Formula	Symmetry	Case	observed	Theory	Calculated VBM–CBM gap [eV]
Co3NiSi8	C2/m	+0.5% uniaxial strain along [010]	-	LDA	0.00
cubic ordered GaP0.875As0.125	F-43m	+2.25% biaxial strain in the (111) plane	-	HSE06@PBE	1.68
1T-hafnium disulphide	-	-2.4% biaxial strain in the (0001) plane	unstrained HfS2 (P-3m1): band gap 1.96 eV (indirect)	r²SCAN	0.76
MnVNP	Cc	-0.8% biaxial strain in the (001) plane	-	LDA	0.00
tetragonal ordered ZnS0.5Se0.5	P-4m2	-1.5% biaxial strain in the (100) plane	-	PBE0@PBE	3.49
Bi2Se3	-	sheet	-	revTPSS	1.02
trigonal Se8Sn3W	P-3m1	-	-	HSE	0.00
hexagonal C2GaNb	P63mc	-	-	r²SCAN	0.41
Sr2MnFeO6	Fm-3m	-	-	GGA-PBEsol	0.00
monoclinic Pb6SeTe5	C2/m	+2.4% biaxial strain in the (100) plane, other dimensions held	-	HSE06@PBE	1.06
hcp zinc	P63/mmc	at 4 GPa	Zn (P63/mmc) at ambient pressure: band gap 0 eV (a metal, no gap)	SCAN	0.00
rhombohedral ordered Ga0.2Al0.8As	R3m	+2.4% uniaxial strain along [0001]	-	LDA	1.22
HfSSe3Sn	-	two-dimensional structure, +3% biaxial strain in its plane	-	HSE	0.82
cubic ordered Ge0.5Si0.5O2	F-43m	at 5 GPa	-	PBE+SOC	4.46
orthorhombic Hf3N5V2	Immm	on the lattice of Hf3Zr2N5	-	GGA-PBE	0.00
rhombohedral ordered Sc0.8In0.2N	R-3m	-	-	TPSS	0.52
ZrTa2	I4/mmm	-	-	rSCAN	0.00
w-aluminum nitride	-	-1.6% biaxial strain in the (0001) plane	unstrained AlN (wurtzite, P63mc): band gap 6.2 eV (300 K, direct)	HSE	6.10
tetragonal CoMnPd3Pt3	P-4m2	-	-	GGA-PBEsol	0.00
tetragonal zirconium dioxide	-	-	band gap 5.8 eV (tetragonal)	GGA-PBEsol	3.97
C15 Mo2Zr	-	-0.8% uniaxial strain along [110]	unstrained Mo2Zr (Laves, Fd-3m): band gap 0 eV (a metal, no gap)	GGA-PBEsol	0.00
tetragonal AsCuPb	P42/mmc	-	-	GGA-PBEsol	0.00
orthorhombic germanium difluoride	P212121	+4.5% uniaxial strain along [001]	-	HSE06@PBE	5.17
ZnO	F-43m	+1% biaxial strain in the (111) plane	unstrained ZnO (zinc blende, F-43m): band gap 3.27 eV	GW (G₀W₀@PBE)	1.60
trigonal PtS2Se2Zr	P3m1	-	-	r²SCAN	0.21
tetragonal K3O8Ta	I-42m	-	-	HSE06@PBE	5.51
paraelectric lithium tantalate	-	-	LiTaO3 (R3c): band gap 4.7 eV	HSE06@PBE	5.17
CsTlTiF6	P3m1	-	-	GGA-PBE	4.02
Cr3Si	Fm-3m	-	Cr3Si (A15, Pm-3n): band gap 0 eV (metallic, no gap)	GGA-PBEsol	0.00
rhombohedral MgS2Sr	R-3m	+2% uniaxial strain along [11-20]	-	GW (G₀W₀@PBE)	3.99
tetragonal CdGe2MgO4	P4mm	-	-	HSE06@PBE	1.33
rock salt lithium bromide	Fm-3m	-	band gap 7.9 eV	HSE03	5.97